Computed values

Compound	Symmetry	System	Method	Remark	Result	expt.
ordered MoSe0.5Te1.5	-	two-dimensional crystal	HSE06@PBE	doubtful	CBM depth below vacuum 3.48 eV	-
InB2P2As	I-4m2	-	PBEsol	-	elastic stiffness coefficient c44 83.49 GPa	-
β-quartz SiO2	-	+0.75% shear deformation between [1-100] and [11-20]	PBEsol	-	theoretical bandgap energy 5.61 eV	unstrained SiO2 (phase not stated): band gap = 8.95 eV
ZnFeCr4S8	F-43m	-	PBE	not the ground state	volume 18.1 Å³ per atom	-
WCo3	Pmmm	spins ferromagnetic	PBEsol	-	E_form 0.04 eV per atom	-
Ca2InSbO6	P4/mmm	-	PBEsol	without LO-TO splitting	highest Γ-point phonon frequency 790 cm^-1	-
Ga2BSb3	P3m1	pressure: 1.5 GPa	PBEsol	-	density of states within about 0.2 eV of the Fermi energy 0.039 states/eV per atom	-
ordered PdSi0.25Ge0.75	Pm	-	r2SCAN	-	E_form -0.45 eV per atom	-
MgZn2O3	Cmc21	ordered Cmc21 structure with 56% unlike-atom pairs	rigid-ion Morse (force field)	-	volume 11.8 Å³ per atom	-
tetragonal BaTiO3	P4mm	-1.2% biaxial strain in the (110) plane	PBE	-	perpendicular strain ε⊥ along the (110) normal 0.598 %	-
beta-NiMn	-	(001) in-plane biaxial strain of -1%	LDA	doubtful	E(ε) − E(0) 0.918 meV/atom	-
MnB2	P6/mmm	(0001) in-plane biaxial strain of +3%	AM05	-	theoretical bandgap energy 0.00 eV	unstrained MnB2 (P6/mmm): band gap = 0 eV (a metal, no gap)
MgFeClBr3	-	two-dimensional crystal, +4% in-plane uniaxial strain perpendicular to the shortest lattice vector	r2SCAN	-	magnetic moment per atom 0.67 Bohr magnetons per atom	-
B5N2As3	Imm2	pressure: 8 GPa	PBE	-	longest B–X distance (X = first-shell neighbor) 1.743 Å; ΔV/V -4.050 %	-
Gd3Cu11B4	P6/mmm	-	PBE+U	-	volume 13.4 Å³ per atom	-
ordered Sn0.5Ge0.5Se2	P-3m1	-	PBE+D3(BJ)	-	volume 23.7 Å³ per atom	-
Nb5CN4	R-3m	-	r2SCAN	-	E_form -1.08 eV per atom	-
ordered In2S1.5Se1.5	R32	(10-10) in-plane biaxial strain of -1.2%	PBE	-	volume 24.5 Å³ per atom	-
YHgV3O8	Cmc21	-	PBE+U	-	volume 13.0 Å³ per atom	-
W6GaAl	Pm-3	-	PBE	-	density of states within about 0.2 eV of the Fermi energy 0.388 states/eV per atom	-
Hf2SnSiO8	I-4m2	-	LAK	-	theoretical direct gap Eg,dir 4.406 eV	-
AlAsO4	I-4	(001) in-plane biaxial strain of +1.6%	PBEsol	-	volume 16.9 Å³ per atom	unstrained AlAsO4 (P3121): volume = 13.66 Å³/atom (diffraction)
BiSbS3	C2/m	-	PBE+D3(BJ)	-	volume 24.1 Å³ per atom	-
RhCo	P-3m1	uniaxially strained by +1% along [11-20]	PBEsol	-	magnetic moment per atom 0.00 Bohr magnetons per atom	-